How well do first-principles methods describe CsMn(SCN)3 (P21/c)?

### Volume
| source | value | notes |
|---|---|---|
| r²SCAN+rVV10 | 21.51 Å³/atom | calculated |
| r2SCAN | 22.59 Å³/atom | calculated |
| expt. | 22.14 Å³/atom | 300 K, diffraction |